Calculated properties

FeCoNiCuO4 (space group Pm) by r2SCAN+U (remark: the magnetic order is undecided) -> highest magnetic moment on any atom 3.90 μB, net magnetization 0.40 T, FM stabilisation energy against the most favourable competing order -78 meV per magnetic atom
MnTi6Ge (space group P-6m2) by DFT-r2SCAN -> highest magnetic moment on any atom 3.59 μB, net magnetization 0.00 T, magnitude of the spin polarization at the Fermi level 0.00 %, FM stabilisation energy against the most favourable competing order -140 meV per magnetic atom
FeBSe3 (space group Cc) by r2SCAN+rVV10 -> highest magnetic moment on any atom 2.71 μB, net magnetization 0.00 T, FM stabilisation energy against the most favourable competing order -104 meV per magnetic atom
CoCuSe2 (space group R3m) by r2SCAN+rVV10 -> highest magnetic moment on any atom 2.13 μB, net magnetization 0.00 T, magnitude of the spin polarization at the Fermi level 0.00 %, FM stabilisation energy against the most favourable competing order -24.4 meV per magnetic atom
Co3Cu2O4 (space group P2) by r2SCAN+U -> highest magnetic moment on any atom 2.45 μB, net magnetization 0.00 T, FM stabilisation energy against the most favourable competing order -43 meV per magnetic atom
Mo2HfO6 (space group P2_1) by DFT-r2SCAN -> highest magnetic moment on any atom 0.51 μB, net magnetization 0.00 T, magnitude of the spin polarization at the Fermi level 16 %, FM stabilisation energy against the most favourable competing order -35 meV per magnetic atom
TiLi6Si (space group P4/nmm) by DFT-r2SCAN -> highest magnetic moment on any atom 0.68 μB, net magnetization 0.00 T, magnitude of the spin polarization at the Fermi level 0.00 %, FM stabilisation energy against the most favourable competing order -11 meV per magnetic atom
Ag2CoSO4F3 (space group P1) by DFT-r2SCAN -> highest magnetic moment on any atom 2.94 μB, net magnetization 0.00 T, FM stabilisation energy against the most favourable competing order -13 meV per magnetic atom
TcCrLaSrO6 (space group P2_1) by r2SCAN+U -> highest magnetic moment on any atom 2.35 μB, net magnetization 0.00 T, FM stabilisation energy against the most favourable competing order -171 meV per magnetic atom
Cu2Co3H3 (space group I4/mmm) by DFT-r2SCAN -> highest magnetic moment on any atom 1.54 μB, net magnetization 0.00 T, magnitude of the spin polarization at the Fermi level 0.00 %, FM stabilisation energy against the most favourable competing order -43 meV per magnetic atom
MoZn2YO6 (space group P1) by DFT-r2SCAN (remark: the magnetic order is undecided) -> highest magnetic moment on any atom 0.48 μB, net magnetization 0.00 T, FM stabilisation energy against the most favourable competing order -1 meV per magnetic atom
Fe2ZnGeN4 (space group Pc) by DFT-r2SCAN -> highest magnetic moment on any atom 3.29 μB, net magnetization 0.00 T
Mn2Li6O5F3 (space group C2/m) by r2SCAN+U -> highest magnetic moment on any atom 3.10 μB, net magnetization 0.00 T, FM stabilisation energy against the most favourable competing order -20 meV per magnetic atom
Fe3Zn2N3 (space group P6_3/mmc) by DFT-r2SCAN -> highest magnetic moment on any atom 2.93 μB, net magnetization 0.00 T, magnitude of the spin polarization at the Fermi level 0.00 %, FM stabilisation energy against the most favourable competing order -5.4 meV per magnetic atom
V2Mo3N6 (space group P63/mcm) by DFT-r2SCAN (remark: the magnetic order is undecided) -> highest magnetic moment on any atom 1.41 μB, net magnetization 0.00 T
NaLi2Cu3Ir2O12 (space group Pn-3) by r2SCAN+U -> highest magnetic moment on any atom 0.73 μB, net magnetization 0.00 T, FM stabilisation energy against the most favourable competing order -150 meV per magnetic atom
TiGaIn3Fe6MnO18 (space group Pc) by r2SCAN+U (remark: the magnetic order is undecided) -> highest magnetic moment on any atom 4.24 μB, net magnetization 0.00 T, FM stabilisation energy against the most favourable competing order -164 meV per magnetic atom
Ti2NiLa4N7 (space group I4mm) by DFT-r2SCAN (remark: the magnetic order is undecided) -> highest magnetic moment on any atom 0.69 μB, net magnetization 0.00 T
CuAu-I-type PdMn by DFT-r2SCAN -> highest magnetic moment on any atom 4.12 μB, net magnetization 0.00 T, magnitude of the spin polarization at the Fermi level 0.00 %, FM stabilisation energy against the most favourable competing order -162 meV per magnetic atom; vs expt.: PdMn (CuAuI type, P4/mmm): ordered moment = 4.4 μB (for Mn, 298 K, neutron diffraction)
Ba2Sr6Ti5Re3O24 (space group P4/mmm) by r2SCAN+U -> highest magnetic moment on any atom 1.09 μB, net magnetization 0.00 T, magnitude of the spin polarization at the Fermi level 0.00 %, FM stabilisation energy against the most favourable competing order -347 meV per magnetic atom
MoTiCrAuO6 (space group P2_1/c) by r2SCAN+U -> highest magnetic moment on any atom 2.38 μB, net magnetization 0.00 T, magnitude of the spin polarization at the Fermi level 0.00 %, FM stabilisation energy against the most favourable competing order -48 meV per magnetic atom
GaCuPd5CoS2 (space group I-4m2) by DFT-r2SCAN (remark: the magnetic order is undecided) -> highest magnetic moment on any atom 1.90 μB, net magnetization 0.19 T, magnitude of the spin polarization at the Fermi level 11 %, FM stabilisation energy against the most favourable competing order 9 meV per magnetic atom
BaFe2As2 (space group I4/mmm) by DFT-r2SCAN -> highest magnetic moment on any atom 2.91 μB, net magnetization 0.00 T, magnitude of the spin polarization at the Fermi level 0.00 %, FM stabilisation energy against the most favourable competing order -279 meV per magnetic atom; vs expt.: ordered moment = 0.87 μB (for Fe)
manganese sesquioxide (space group C2/c) by r2SCAN+U -> highest magnetic moment on any atom 3.25 μB, net magnetization 0.00 T, FM stabilisation energy against the most favourable competing order -59.1 meV per magnetic atom; vs expt.: Mn2O3 (Pbca): ordered moment = 3.5 μB (for Mn, 2 K, neutron powder diffraction)
Re2CuLaO6 (space group R32) by DFT-HSE06 -> highest magnetic moment on any atom 1.29 μB, net magnetization 0.00 T, FM stabilisation energy against the most favourable competing order -358 meV per magnetic atom
Au2VN (space group I4/mmm) by DFT-r2SCAN (remark: the magnetic order is undecided) -> highest magnetic moment on any atom 1.04 μB, net magnetization 0.00 T, magnitude of the spin polarization at the Fermi level 0.00 %, FM stabilisation energy against the most favourable competing order -2 meV per magnetic atom
IrCo19Y4 (space group Immm) by DFT-r2SCAN -> highest magnetic moment on any atom 1.89 μB, net magnetization 1.09 T, magnitude of the spin polarization at the Fermi level 66 %, FM stabilisation energy against the most favourable competing order 51 meV per magnetic atom
Rb2KNaTc2O11P2 (space group R3) by DFT-HSE06 -> highest magnetic moment on any atom 1.38 μB, net magnetization 0.00 T, FM stabilisation energy against the most favourable competing order -379 meV per magnetic atom
ZrRuF8 (space group P-1) by r2SCAN+rVV10 (remark: the magnetic order is undecided) -> highest magnetic moment on any atom 1.06 μB, net magnetization 0.18 T, FM stabilisation energy against the most favourable competing order -1 meV per magnetic atom
IrNiMnScY (space group P2_1/m) by DFT-r2SCAN -> highest magnetic moment on any atom 3.76 μB, net magnetization 0.00 T, magnitude of the spin polarization at the Fermi level 0.00 %, FM stabilisation energy against the most favourable competing order -83 meV per magnetic atom
Os2BaO6 (space group P-31m) by DFT-r2SCAN -> highest magnetic moment on any atom 1.16 μB, net magnetization 0.00 T, FM stabilisation energy against the most favourable competing order -280 meV per magnetic atom
BiCrVTi5 (space group P4/mmm) by DFT-r2SCAN -> highest magnetic moment on any atom 3.62 μB, net magnetization 0.16 T, magnitude of the spin polarization at the Fermi level 19 %, FM stabilisation energy against the most favourable competing order 18 meV per magnetic atom